Calculations on Zr substituting for Hf (next to 6 Se) in Hf2SSe3 (P3m1) (1 in 8) with MACE-MPA-0+D3(BJ) (machine-learned potential) yield a ΔE_sub of 0.07 eV.

With r²SCAN+D3(BJ), we obtain for the (001) surface of Ag8In2Sn (C2/m) (12.7 Å film) a surface energy of 1.24 J/m².

With HISS, we obtain for In5S8 (I-4m2) a N(E) within ~0.4 eV of EF of 0.614 states/eV per atom.

With PBEsol, we obtain for the point defect Mn(Nb) in Mo2W3NbC3 (P3m1) (1 in 4) a ΔE_sub of 1.30 eV.

With HSE06, we obtain for the neutral point defect H(i) in Al7Mg2Ba3 (C2/m) (36-atom cell, from the pure elements) (remark: doubtful: it includes the strain energy of another functional's geometry) an E_form of 0.08 eV.

Calculations on the point defect Cl(Se) in ordered GaSe0.5S0.5 (R3m) (1 in 7) with r²SCAN+D3(BJ) (remark: doubtful: the moment doesn't fit the electron count, so bands are partly filled on this k-mesh) yield a total spin moment ms of the cell of 0.771 μB and a maximum spin magnetic moment on a single atom of 0.025 μB.

With r²SCAN, we obtain for zinc-blende MgSe an electron band mass of 0.21 m0.

Calculations on Cu2Pd7Ni (Amm2) with PBEsol yield a bulk elastic modulus of 196 GPa.

With r²SCAN, we obtain for YFrO2 (P63/mmc) a calculated band gap of 3.20 eV.

With r²SCAN, we obtain for a neutral Sr vacancy in SrTeO4 (I41/a) (24-atom cell) a mean outward relaxation of the nearest neighbours around the defect of 0.239 Å and a maximum atomic displacement in the host lattice of 0.682 Å.

Calculations on Hf6CuZn5 (Immm) with SevenNet-0 (machine-learned potential) yield an arithmetic mean of the Voigt and Reuss shear moduli of 10.67 GPa, a VRH Young's modulus of 31.10 GPa, a Voigt-Reuss-Hill Poisson ratio ν_VRH of 0.457, a polycrystalline longitudinal elastic wave velocity vl of 3.448 km s⁻¹, a transverse sound velocity vt of the polycrystalline aggregate of 0.969 km s⁻¹ and a ΘD (elastic) of 126.0 K.

With rev-vdW-DF2, we obtain for the neutral point defect V(Sb) in InSbGeTe4 (R3m) (28-atom cell) (remark: doubtful: the moment doesn't fit the electron count, so bands are partly filled on this k-mesh) a calculated energy of the lowest unoccupied state relative to the highest occupied state of 0.000 eV.

Calculations on the point defect Fe(Rh) in Pt3Rh (I4/mmm) (1 in 8) with HSE06 yield a N(E) within ~0.4 eV of EF of 0.573 states/eV per atom, a degree of spin polarisation around EF of -41.82 %, a total spin moment ms of the cell of 26.56 μB and a maximum spin magnetic moment on a single atom of 3.764 μB.

With optB88-vdW, we obtain for the point defect Ag(Fe) in D019 GaFe3 (16.7% Ag) a N(E) within ~0.4 eV of EF of 0.691 states/eV per atom, a degree of spin polarisation around EF of -34.99 %, a total spin moment ms of the cell of 10.79 μB and a maximum spin magnetic moment on a single atom of 2.231 μB.

Calculations on the point defect Ni(Li) in NbLi3O4 (I-43m) (1 in 12) with LDA+U yield a total spin moment ms of the cell of 1 μB and a maximum spin magnetic moment on a single atom of 0.987 μB.

With MACE-MPA-0 (machine-learned potential), we obtain for NiTiSrAs2 (I-4m2) a bulk elastic modulus of 68 GPa.

With PET-OMAD-S (machine-learned potential), we obtain for the Ga4ZrSc (010) surface (Imm2) (6.6 Å film) a surface energy of 1.50 J/m².

With LAK, we obtain for the point defect O(N) in α-Li3N (1 in 8) (remark: doubtful) a calculated largest Eg near the Fermi energy of 0.678 eV. As measured, undoped Li3N (hexagonal alpha-Li3N, P6/mmm) has a band gap of 2.18 eV (single crystal, optical measurement).

Calculations on a (10-10) thin film of RhAgRb2Cl6 (about 12 Å thick (on the ordered crystal's own axes), with Na for the outermost Rb) with r²SCAN yield an ionisation energy of 5.88 eV.

Calculations on Al2NiTi (P4/mmm) with r²SCAN yield a N(E) within ~0.2 eV of EF of 0.453 states/eV per atom and a mean Fermi speed of 4.127 10⁵ m/s.

Calculations on the neutral point defect S(Rh) in RhFeS4 (P21/c) (24-atom cell, from the pure elements) with r²SCAN yield an E_form of 5.02 eV.

Calculations on the BiYO4 (001) surface (P2/c) (10.9 Å film) with r²SCAN yield a surface energy of 1.17 J/m².

With v2-sregTM, we obtain for the AlPtLi2 (110) surface (F-43m) (6.4 Å film) (remark: doubtful) an E_vac − EF of 3.79 eV.

With LDA, we obtain for the point defect Fe(Cr) (site 3 of 7) in Cr13Mo3 (Amm2) (1 in 26) a N(E) within ~0.4 eV of EF of 1.065 states/eV per atom, a degree of spin polarisation around EF of 6.23 %, a total spin moment ms of the cell of 2.288 μB and a maximum spin magnetic moment on a single atom of 1.831 μB.